Crystal, Space group, Case, experiment, Method, Remark, Result
4H-Se2Sn, -, "two-dimensional structure, 3-layer slab", bulk Se2Sn (P-3m1): band gap = 1.31 eV (indirect absorption edge at 5-300 K), HSE, -, calculated band gap 1.11 eV
AuCuIn4, I422, -, -, GGA-PBEsol, -, density of states N(E) averaged over approximately E_F ± 0.4 eV 0.341 states/eV per atom
C4TiW2Zr, C2/m, -, -, PET-OMAD-S (machine-learned potential), -, ΔE_f -0.50 eV/atom
BaO6SrTi2, Amm2, "F_O center (site 2 of 4), with 8.33% fluorine", -, r²SCAN, "doubtful: the moment doesn't fit the electron count, so bands are partly filled on this k-mesh", total spin moment per cell 0.687 μ_B; highest spin magnetic moment among all atomic sites 0.180 μ_B
In3AlP4, Cm, -, -, GGA-PBE, -, cell length a 13.69 Å; unit-cell parameter b 4.126 Å; c-axis length 7.151 Å; ρ 4.137 g/cc; avg. NN distance r_NN 2.476 Å; cell angle beta (conventional cell) 99.97 °
ordered PtGe0.5Si0.5, P2_1, "(001) surface plane, thickness t = 16.3 Å", -, GGA-PBEsol, -, avg. NN distance r_NN 2.422 Å; z_max − z_min of the slab's atomic positions 14.18 Å; smallest interatomic separation 2.395 Å
Ta2O5, Cmmm, "(010) surface, 6.5 Å film", -, GGA-PBEsol, -, E_surf 0.78 J/m²
As2CrMn, -, "thin (010)-oriented layer, ≈12-Å-thick layer with the outermost Cr substituted by V, indices in the ordered crystal's lattice basis", -, GGA-PBEsol, -, density of states N(E) averaged over approximately E_F ± 0.2 eV 0.879 states/eV per atom; DOS spin polarization near E_F 17.60 %
BN, F-43m, -, "formation enthalpy = -1.383 eV/atom (powder, 298.15 K, fluorine bomb calorimetry)", RPBE, doubtful: it includes the strain energy of another functional's geometry, ΔE_f -1.03 eV/atom
C3Nb4Ta2, C2/m, -, -, LDA, -, average volume per atom 13.5 A^3/atom
Mg2P4SiSn, I-4, -, -, PBE+D3, -, average volume per atom 23.1 A^3/atom
GaAlPSb, P3m1, -, -, GGA-PBEsol, -, lowest zone-center optical phonon frequency (negative if imaginary) 51.95 1/cm